{"compound": "MoSe₂", "system": "freestanding sheet", "method": "PBE", "ionization potential (IP) [eV]": 5.33}
{"compound": "MoTaN₂", "space_group": "P3m1", "system": "+0.5% strain applied along the [0001] axis", "method": "PET-OMAD-S (machine-learned potential)", "average volume per atom [Å3/atom]": 10.2}
{"compound": "CaMgS2", "space_group": "P4/mmm", "method": "GW (G0W0@LDA)", "computed Eg (direct) [eV]": 3.650}
{"compound": "Cd₅CaO₆", "space_group": "P6̄2m", "method": "PBEsol", "D_calc [g/cm3]": 6.323, "average nearest-neighbour interatomic distance [Å]": 2.225, "unit-cell parameter a [Å]": 6.688, "unit cell dimension c [Å]": 4.734, "avg. NN distance at the Ca site (4 neighbors) [Å]": 2.280}
{"compound": "Ga2O3", "space_group": "C2/c", "system": "on the lattice of Al2O3", "method": "PBE", "computed bandgap energy [eV]": 2.51, "measured": "unstrained Ga2O3 (C2/m): band gap = 4.9 eV (bulk)"}
{"compound": "Al₄P₂AsSb", "space_group": "Cm", "method": "LDA", "remark": "doubtful", "average electron effective mass [mₑ]": 0.32}
{"compound": "SnTiO₄", "space_group": "Pnc2", "system": "-0.8% strain applied along the [010] axis", "method": "PBE", "remark": "doubtful", "harmonic average of the effective mass of holes over crystal directions [mₑ]": 2.118}
{"compound": "ZrMoS4", "space_group": "P-6m2", "system": "-2.4% biaxial strain in the (0001) plane", "method": "PBE+D3(BJ)", "lowest optical phonon frequency at Γ (imaginary shown as negative) [cm⁻¹]": 26.42}
{"compound": "ZrSiO₄", "space_group": "P2₁/c", "system": "cell parameters taken from GeSiO₄", "method": "PBE0+D3(BJ)", "computed Eg (direct) [eV]": 6.543}
{"compound": "InGaN2", "space_group": "P3m1", "system": "+1.2% shear strain between [0001] and [1-100]", "method": "LDA", "harmonic average of the effective mass of holes over crystal directions [mₑ]": 0.197, "energy relative to the unstrained structure [meV per atom]": 0.374, "shear stress τ [GPa]": 0.751}
{"compound": "Co₉Mg₅P₇", "space_group": "P6̄", "method": "PBE", "remark": "doubtful: it includes the strain energy of another functional's geometry", "formation energy [eV per atom]": -0.55}
{"compound": "W₂SeTe₃", "system": "freestanding sheet", "method": "PBE", "remark": "without LO-TO splitting", "maximum zone-center phonon frequency (no LO-TO splitting) [cm⁻¹]": 260}
{"compound": "BiSbSe₂Te", "space_group": "R3m", "method": "r2SCAN+D3(BJ)", "remark": "doubtful: it includes the strain energy of another functional's geometry", "formation energy [eV per atom]": -0.26}
{"compound": "Sn2GeSi7", "space_group": "Cm", "method": "GLLB-SC", "harmonic average of the effective mass of holes over crystal directions [mₑ]": 0.176}
{"compound": "P₂Se₅", "space_group": "Fdd2", "method": "LAK", "remark": "doubtful: it includes the strain energy of another functional's geometry", "formation energy [eV per atom]": 0.10}
{"compound": "2H-InCuO₂", "space_group": "P6₃/mmc", "system": "(0001) biaxial strain, ε = -2%", "method": "PBE+D3", "average volume per atom [Å3/atom]": 13.7, "measured": "unstrained InCuO2 (R-3m): volume = 13.60 Å³/atom (diffraction)"}
{"compound": "TaCrO₄", "space_group": "I4₁md", "system": "biaxially strained by +3% in the (001) plane, cell otherwise fixed", "method": "PBEsol", "highest spin moment of any atom [μB]": 2.775, "energy relative to the unstrained structure [meV per atom]": 27.37, "mean in-plane stress σ∥ (positive = tensile) [GPa]": 13.05}
{"compound": "AlInPAs", "space_group": "Pmm2", "system": "biaxially strained by +1.5% in the (001) plane, cell otherwise fixed", "method": "PW91", "energy relative to the unstrained structure [meV per atom]": 4.538, "mean in-plane stress σ∥ (positive = tensile) [GPa]": 2.062}
{"compound": "zinc-blende BiGa", "space_group": "F4̄3m", "system": "-1.6% strain applied along the [001] axis", "method": "PBEsol+D3(BJ)", "remark": "doubtful: the k-mesh, or the interpolation on it, may be too coarse", "DOS within ~0.2 eV of EF [states/eV per atom]": 0.085}
{"compound": "Ga₄Te₂SeS", "space_group": "P3m1", "system": "biaxially strained by +2.4% in the (0001) plane, cell otherwise fixed", "method": "PBEsol+D3(BJ)", "energy relative to the unstrained structure [meV per atom]": 9.252, "mean in-plane stress σ∥ (positive = tensile) [GPa]": 2.499}
{"compound": "AgCl", "space_group": "P6₃/mmc", "method": "PBE", "total energy with respect to the NaCl-type structure [meV per atom]": -4.83}
{"compound": "BeCd₃S₃Se", "space_group": "R3m", "system": "strained +1.5% in shear between [11̄00] and [112̄0]", "method": "r2SCAN", "average nearest-neighbour interatomic distance [Å]": 2.312, "distance from beryllium to the closest atom in its first coordination shell [Å]": 2.146, "longest center-to-vertex distance in the Be coordination polyhedron [Å]": 2.292}
{"compound": "CuAu-I ordered InGaAs₂", "system": "(001) biaxial strain, ε = +0.5%", "method": "PET-OMat-S (machine-learned potential)", "lowest optical phonon frequency at Γ (imaginary shown as negative) [cm⁻¹]": 52.46}
{"compound": "ZrO₂", "space_group": "Fm3̄m", "method": "vdW-DF-cx+U", "average volume per atom [Å3/atom]": 10.9, "measured": "volume = 10.99 Å³/atom (diffraction)"}
{"compound": "Y₄As₂Se₃", "space_group": "P6̄m2", "method": "MACE-MPA-0+D3(BJ) (machine-learned potential)", "lowest optical phonon frequency at Γ (imaginary shown as negative) [cm⁻¹]": -40.92}
{"compound": "ScGaCl₆", "space_group": "R3", "method": "PET-OMat-S+D3(BJ) (machine-learned potential)", "lowest optical phonon frequency at Γ (imaginary shown as negative) [cm⁻¹]": 84.74}
{"compound": "Ir₂YSi₂", "space_group": "I4/mmm", "system": "external pressure of 6 GPa", "method": "SevenNet-0 (machine-learned potential)", "remark": "without LO-TO splitting", "maximum zone-center phonon frequency (no LO-TO splitting) [cm⁻¹]": 450}
{"compound": "PdPt₃GeSi₃", "space_group": "Pm", "system": "uniaxial strain ∥ [010]: -3.6%, transverse dimensions constant", "method": "PBEsol", "average nearest-neighbour interatomic distance [Å]": 2.434, "distance from platinum to the closest atom in its first coordination shell [Å]": 2.417, "longest center-to-vertex distance in the Pt coordination polyhedron [Å]": 2.974}
{"compound": "HfZr2N3", "space_group": "P-3m1", "system": "on the lattice of HfTi2N3", "method": "LAK", "DOS within ~0.4 eV of EF [states/eV per atom]": 0.243}
{"compound": "tetragonal Mo5Si3", "space_group": "I4/mcm", "method": "PBEsol", "average volume per atom [Å3/atom]": 14.0, "measured": "volume = 14.17 Å³/atom (diffraction)"}
{"compound": "AlIn₂Sb₃", "space_group": "P3̄m1", "method": "PBEsol", "formation energy [eV per atom]": 0.01}
{"compound": "GeSiN₂O", "space_group": "Cm", "system": "(001) biaxial strain, ε = +1.5%", "method": "PBE", "remark": "doubtful", "energy relative to the unstrained structure [meV per atom]": 4.748}